compound, space group, system, functional, remark, result, experiment
ordered Ge0.75Si0.25, No. 2, "Si_Ge^× (site 1 of 3), 32-atom cell, Ge-rich", r²SCAN+D3(BJ), doubtful: it includes the strain energy of another functional's geometry, ΔE_f -0.06 eV, -
Cs3Sn2PbBr9, P-3m1, -, DFT-PBE, -, atomic volume 41.7 Å^3/atom, -
Na2PdC2(11-20), No. 164, 6.7 Å film, DFT (r2SCAN), -, VBM depth below vacuum 3.97 eV, -
Ti2Zn, -, "(001)-oriented film, about 11 Å thick, with Hf for the outermost Ti", DFT (LDA), -, net magnetization 0.00 μ_B/atom, -
GaInO3, No. 161, -, HSE06@PBE, -, calculated E_g^dir 3.355 eV, "GaInO3 (β-Ga2O3 type, C2/m): band gap = 3.3 eV (approximate)"
Mn2NiAu(110), No. 123, 6.3 Å film, DFT (LDA), -, density of states N(E) averaged over approximately E_F ± 0.2 eV 0.680 states/eV per atom; maximum site-projected spin moment 3.812 Bohr magnetons, -
Sc2O3, R-3c, "(0001) surface, 7.1 Å film", DFT-PBEsol, -, VBM depth below vacuum 8.38 eV, -
Ag3Sb, Pmmn, -, r²SCAN+D4, doubtful: it includes the strain energy of another functional's geometry, E_form 0.04 eV/atom, "formation enthalpy = 1.13 kJ/mol (powder, EMF of galvanic cells)"